| formula | space group | case | theory | remark | result | experimental value |
|---|---|---|---|---|---|---|
| SrH2Cl4 | Fdd2 | - | AFQMC on cohesion (with the RPA's size correction) | - | cohesive energy from auxiliary-field quantum Monte Carlo 3.22 eV/atom; fraction of the cohesive energy due to electron correlation 28 % | - |
| Co2TaAl | Fm-3m | (111) surface | r²SCAN | - | WF 4.54 eV | - |
| Al1 Cu1 S1 Te1 | #24 | - | r²SCAN | - | heat of formation -0.63 eV/atom | - |
| α-Li3AlH6 | - | - | r²SCAN | - | mass per unit volume 1.03 g/cm3; energy relative to competing phases -16 meV atom⁻¹; atomization energy per atom 2.57 eV/atom | density 1.02 g/cm³ |
| Sn1 Ta1 Ti2 | #225 | - | r²SCAN | - | B0 133 GPa | - |
| Zn4BeS5 | I-4m2 | - | r²SCAN | - | volume per atom 18.5 Å³/atom | - |
| Ir3 Ni5 | #65 | - | GGA-PBEsol | - | mass per unit volume 15.27 g/cm3; energy relative to competing phases 60 meV atom⁻¹; DOS at EF 1.29 per eV per atom | - |
| Se3 Sn2 | #164 | - | r²SCAN | - | heat of formation -0.41 eV/atom | - |
| Co1 Pt1 Ti1 | #59 | - | r²SCAN | - | heat of formation -0.62 eV/atom | - |
| Mg2In2Te5 | P-3m1 | - | r2SCAN+rVV10 | - | net spin moment 0.00 μB/atom | - |
| Ba1 Pt1 Si3 | #107 | - | r²SCAN | - | B0 96 GPa | - |
| O8 Sr2 Ti3 | #12 | - | r²SCAN | - | net spin moment 0.00 μB/atom | - |
| ThAs | Fm-3m | - | r2SCAN+rVV10 | - | calculated band gap 0.00 eV | - |
| La1 Ni3 Rh2 | #191 | - | r²SCAN | - | net spin moment 0.49 μB/atom | - |
| C3 V4 | #65 | - | r²SCAN | - | B0 257 GPa | - |
| AlSiSe3 | P-31m | - | r2SCAN+rVV10 | - | net spin moment 0.00 μB/atom | - |
| PrMn2Si2C | P4/mmm | - | r²SCAN | - | heat of formation -0.41 eV/atom | - |
| KLiZnS2 | I-4m2 | - | derived from r2SCAN and from AFQMC on cohesion (with the RPA's size correction) | - | cohesive energy per unit volume (AFQMC) 0.1614 eV/Å³ | - |
| Al1 O6 Sc3 | #148 | - | HSE | - | calculated minimum direct band gap 6.34 eV | - |
| As1 Ge1 Se1 | #12 | - | AFQMC on cohesion (with the RPA's size correction) | - | cohesive energy from auxiliary-field quantum Monte Carlo 3.356 eV/atom; fraction of the cohesive energy due to electron correlation 59 % | - |
| Fe1 La3 O6 | #36 | - | HSE | - | site magnetic moment (max.) 3.76 μ_B; saturation magnetic polarisation Js 0.37 T; energy by which FM order is favored over the best competing order 0.0 meV per magnetic atom | - |
| Au2RhIn | P4/mmm | (111) surface | r²SCAN | - | surface energy γ 1.11 J m-2 | - |
| B4 Co6 Y1 Zr1 | #191 | - | r²SCAN | the magnetic order is undecided | net spin moment 0.05 μB/atom | - |
| YAB (YAl3(BO3)4) | #155 | - | r²SCAN | - | B0 205 GPa | - |
| La1 Nb1 Si1 | #129 | - | r²SCAN | - | mass per unit volume 6.15 g/cm3; energy relative to competing phases 25 meV atom⁻¹; DOS at EF 0.49 per eV per atom | - |
| Co2 Mn1 Si1 | #44 | (110)-oriented surface | r²SCAN | - | WF 4.55 eV | - |
| Cr1 Rh1 Ti2 | #225 | - | r²SCAN | - | modulus of rigidity 69 GPa; Young's modulus (Y) 180 GPa | - |
| Ce2 Ru2 Tl1 | #65 | - | r²SCAN | - | volume per atom 22.4 Å³/atom | - |
| Pb1 S2 | #164 | - | r2SCAN+rVV10 | - | heat of formation -0.09 eV/atom | - |
| K2NaAlO3 | C2/m | (100) surface | r²SCAN | - | surface energy γ 0.57 J m-2 | - |
| Ge3 Sn1 Te4 | #221 | - | r2SCAN+rVV10 | - | B0 53 GPa | Ge3 Sn1 Te4 (alloy, R3m): bulk modulus 34 GPa (resonant ultrasound spectroscopy at room temperature) |
| Cu2 I3 Rb1 | #63 | - | G0W0 from HSE06 | - | lowest direct QP gap from one-shot GW starting from HSE06 3.97 eV; smallest vertical gap relative to the band gap Eg, both from HSE06-based G₀W₀ 0.02 eV | - |